formula	space group	method	volume [Å^3/atom]	measured
PrAuAl	Pnma	r2SCAN	22.6	-
GeAs2Te4	Cm	r2SCAN+rVV10	27.6	-
Na11AgAl4F24	R3	r2SCAN	11.9	-
Cs4HgGa2GeTe8	Cc	r2SCAN	41.5	-
TiO(SeO3)	P2_1/c	r2SCAN+rVV10	13.2	-
BaSrMg2Zn2P4	P21/m	r2SCAN+rVV10	22.0	-
Cu2BeGeSe4	I-4	r2SCAN	20.2	-
NbC8	P6/mmm	LDA	8.9	-
SrAgAs	P6_3/mmc	rev-vdW-DF2	24.7	volume = 24.55 Å³/atom (diffraction)
Nb17V6Tc8O16	P4/mmm	r2SCAN	12.9	-
KAuH3	I4/mmm	r2SCAN+rVV10	13.8	-
Cs3Bi2V2O8(AsO4)	C2/c	PBEsol	17.5	-